DFT results

compound  symmetry  system  method  remark  result  measured
TiNiGe  P$\bar{6}$m2, hexagonal  keeping the TiIrGe lattice  r²SCAN+rVV10  doubtful  magnetic moment per atom 0.03 Bohr magnetons per atom  -
Pb$_3$Ge$_7$  R3m, rhombohedral  keeping the Sn$_3$Ge$_7$ lattice  MS-PBEl  -  N(E) within ~0.2 eV of E$_F$ 0.195 states/eV per atom  -
Ag$_3$Au$_3$O$_4$  R$\bar{3}$m, rhombohedral  -  DFT (r2SCAN)  without LO-TO splitting  ω$_{max}$(Γ) 601 cm-1  -
BaSrBiI  R3m, rhombohedral  -  DFT (PBEsol)  -  calculated direct gap E$_g$,dir 1.015 eV  -
Ga2In5As2Sb5  R3m  -  MACE-MPA-0 (machine-learned potential)  -  average volume per atom 32.5 Å3/atom  -
B2 PdCu  -  P = 8 GPa  SCAN  -  N(E) within ~0.2 eV of E$_F$ 0.856 states/eV per atom; mean Fermi speed 3.431 10⁵ m/s  -
NiCuAl2  P3m1  -  DFT (r2SCAN)  -  resistivity–mean free path product in the basal plane 10.61 10⁻¹⁶ Ω m²; ρλ product along [001] 9.017 10⁻¹⁶ Ω m²  -
PbHgS$_2$  Pmn2$_1$, orthorhombic  P = 1 GPa  LC-ωPBE  -  calculated bandgap energy 5.12 eV  -
InAl$_2$P$_2$N  P3m1, trigonal  -  PET-OMAD-S (machine-learned potential)  -  softest optical mode frequency at q = 0 (negative if unstable) 69.06 cm-1; average lattice thermal conductivity at 300 K 25.41 W/mK; κ$_{lat}$ ⊥ c at 300 K 29.57 W/mK; c-axis component of the lattice thermal conductivity tensor at 300 K 17.07 W/mK; average lattice thermal conductivity of the isotopically pure crystal at 300 K 25.45 W/mK  -
Ni5Au  P4/mmm  -  r²SCAN+SOC  -  magnetic moment per atom 0.58 Bohr magnetons per atom  -
AlZrIn6  P4/mmm  -  hybrid DFT (HSE06)  -  N(E) within ~0.2 eV of E$_F$ 0.385 states/eV per atom  -
As1 Br1 Zn2  I-42d, #122  -  optPBE-vdW  -  Debye temperature derived from elastic moduli 188.3 K  -
Ba2LaNbO6  C2/m  -  DFT (r2SCAN)  -  static dielectric constant ε$_0$ 47.5  static permittivity = 45 (Hakki-Coleman resonator)
niobium arsenide  I4$_1$md, tetragonal  -  vdW-DF3-opt2  without LO-TO splitting  ω$_{max}$(Γ) 266 cm-1  highest zone-centre phonon = 275 cm⁻¹ (body-centred tetragonal, non-centrosymmetric (C4v), single crystal, 300 K, Raman spectroscopy)
wurtzite boron nitride  -  under +2.25% shear between [1$\bar{1}$00] and [11$\bar{2}$0]  hybrid DFT (HSE06)  without LO-TO splitting  ω$_{max}$(Γ) 1157 cm-1  unstrained BN (hexagonal, P63/mmc): highest zone-centre phonon = 1370 cm⁻¹ (Lorentz oscillator parameters from literature infrared data)
NbMo$_2$Si$_6$  C222, orthorhombic  -2% biaxial strain parallel to (001)  SevenNet-0 (machine-learned potential)  -  E$_{strained}$ − E$_{unstrained}$ 7.599 meV per atom; mean in-plane stress σ$_∥$ (positive = tensile) -4.368 GPa  -
SrCaLa4In2N2  I4/mmm  +2.4% uniaxial strain along [110]  DFT (r2SCAN)  -  average volume per atom 27.2 Å3/atom  -
Ca$_2$N$_2$H  C2/c, monoclinic  -  HISS  doubtful: the k-mesh, or the interpolation on it, may be too coarse  N(E) within ~0.2 eV of E$_F$ 0.154 states/eV per atom  -
Sr$_3$Se$_2$Te  P$\bar{3}$m1, trigonal  -  PET-OMat-S+D3(BJ) (machine-learned potential)  without LO-TO splitting  ω$_{max}$(Γ) 178 cm-1  -
Hg$_4$CdSe$_2$Te$_3$  Imm2, orthorhombic  +1% biaxial strain parallel to (010)  PET-OMat-S (machine-learned potential)  -  softest optical mode frequency at q = 0 (negative if unstable) 20.85 cm-1  -
LaNiGe$_2$  R$\bar{3}$m, rhombohedral  -  HSE12s  -  average volume per atom 19.4 Å3/atom  -
Co$_5$Li  P4/mmm, tetragonal  -  PBEsol+SOC  -  N(E) within ~0.2 eV of E$_F$ 1.039 states/eV per atom; highest spin magnetic moment among all atomic sites 1.657 μ_B; maximum on-site orbital magnetic moment (absolute value) 0.087 μ_B  -
CaMgSe2  R-3m  -  PBEsol+D3(BJ)  -  average volume per atom 21.8 Å3/atom  -
Cs$_4$AuHCl$_2$  P2/m, monoclinic  uniaxial [010] strain of +0.5%  PET-MAD-S 1.6 (machine-learned potential)  without LO-TO splitting  ω$_{max}$(Γ) 429 cm-1  -